Calculated properties

Task: estimate the r2SCAN+SOC result for the (010) surface of Sc5Bi [Cmmm] (20.9 Å film).
Answer: work function φ 3.6 eV

Q: What does HSE06 hybrid DFT give for a neutral Cd-on-Mg antisite (site 2 of 2) in MgCdHgS3 [Cm] (24-atom cell)?
A: The calculated widest DOS gap near the Fermi level EF is 1.910 eV and the calculated E_LUMO − E_HOMO is 1.910 eV.

Q: What does HISS give for the HfMgPdZr(110) surface [P4mm] (9.2 Å film)?
A: The near-Fermi-level density of states (DOS, window half-width ≈ 0.2 eV) is 0.595 states/eV per atom.

Task: estimate the PET-OMAD-S (machine-learned potential) result for Ag3Cu7 [P4/mmm].
Answer: formation energy 0.0 eV per atom

Task: estimate the GGA-PBEsol result for AuIn4Pd15 [P4/mmm].
Answer: near-Fermi-level density of states (DOS, window half-width ≈ 0.4 eV) 0.817 states/eV per atom

Task: estimate the rVV10 result for a sheet of ScSb3Se4Te2 [Pm] (1 layer).
Answer: formation energy -0.5 eV per atom

Task: estimate the GGA-PBEsol result for the CaCuSn(100) surface [P4/nmm] (6.7 Å film) (remark: doubtful).
Answer: near-Fermi-level density of states (DOS, window half-width ≈ 0.2 eV) 0.597 states/eV per atom

Task: estimate the GGA-PBEsol result for GeRu3Si2Ta3 [P-62m].
Answer: near-Fermi-level density of states (DOS, window half-width ≈ 0.4 eV) 0.609 states/eV per atom, modulus of rigidity (Hill average) 109.7 GPa, Young's modulus E in the Hill approximation 287.8 GPa, c11 410.4 GPa, c12 178.4 GPa and c13 193.9 GPa

Task: estimate the OFR2 result for Zr incorporated on the Sc sublattice in As2Ni4Sc [P4_2/mnm] (1 in 4) (remark: doubtful: it includes the strain energy of another functional's geometry).
Answer: substitutional energy 0.2 eV

Task: estimate the GGA-PBEsol result for the BaNb2O8Zr(10-10) surface [P-3m1] (5.1 Å film).
Answer: specific surface energy 1.7 J/m²

Task: estimate the GGA-PBEsol result for a (110) thin film of Co2Ir3W (about 8 Å thick (on the ordered crystal's own axes), with Ni for the outermost Co).
Answer: work function φ 5.0 eV

Task: estimate the GGA-PBEsol result for In2S3 [R-3c].
Answer: V/N 22 Å3/atom
In the lab, In2S3 (R-3c) shows a volume of 21.83 Å³/atom (diffraction).